LuAu2In2 [No. 139] | HSE06 | calculated band gap: 0.00 eV
CsKScBiSe4 [No. 10] | DD-RSH-CAM | calculated band gap: 2.53 eV
TiPd7 [No. 139] | WC | calculated band gap: 0.00 eV
SrAlZn2Si2 [No. 164], lattice fixed to that of SrMgZn2Si2 | HSE06 | calculated band gap: 0.00 eV
Ti2In [No. 194] | rMS-RPBEl | calculated band gap: 0.00 eV
In3AlP4 [R3m], on the lattice of In3AlAs4 | DD-r2SCANH+SOC | calculated band gap: 1.30 eV; vs expt.: In3AlP4 (alloy, P63mc): band gap 2.05 eV (nanostructure, 300 K, cathodoluminescence)
K6O2S [P-31m] | HSE06 | calculated band gap: 2.00 eV
RbScHgBr6 [P312] | PBEsol | calculated band gap: 2.02 eV
ZnY3C [No. 221] | HISS | calculated band gap: 0.00 eV
H2CdO2 [Cm], +1% biaxial strain in the (001) plane | HSE06 | calculated band gap: 3.43 eV; vs expt.: H2CdO2 (P-3m1): band gap 4.45 eV (nanostructure, 40 nm, optical absorption)
Y2ScCu2AgO6 [No. 5] | mTASK | calculated band gap: 3.35 eV
LiTlO2 [No. 156] | B1WC | calculated band gap: 2.06 eV
HfTi2Fe6Sn3 [No. 71] | HSE06 | calculated band gap: 1.59 eV
Nb3W2Al [P4/mmm], on the lattice of V3W2Al | BEEF-vdW | calculated band gap: 0.00 eV
Al4CN2O [No. 121] | r²SCAN | calculated band gap: 2.48 eV
Ta2WMoC4 [P3m1], on the lattice of Ta2WMoN4 | SCAN | calculated band gap: 0.00 eV
GeSc2STe3 [R3m] | mBEEF | calculated band gap: 0.00 eV
Ra2YPO6 [No. 225] | LDA | calculated band gap: 4.40 eV
InAl4PAs4 [No. 160], [0001] axis strained uniaxially by +1.5% | OFR2 | calculated band gap: 0.95 eV
Ru2Co2Ni [No. 10], -1% (001) biaxial strain | HSE06 | calculated band gap: 0.00 eV
Ba2ZnO3 [No. 71] | GW (G0W0@r2SCAN) | calculated band gap: 3.22 eV
Mg3CdS3Se [No. 8] | TASK | calculated band gap: 4.16 eV
MgLa2HfO6 [R3] | DD-RSH-CAM | calculated band gap: 7.66 eV
Sc2MoAl2Ga [No. 12], sheared by +3.6% between the [010] and [100] axes | r²SCAN | calculated band gap: 0.00 eV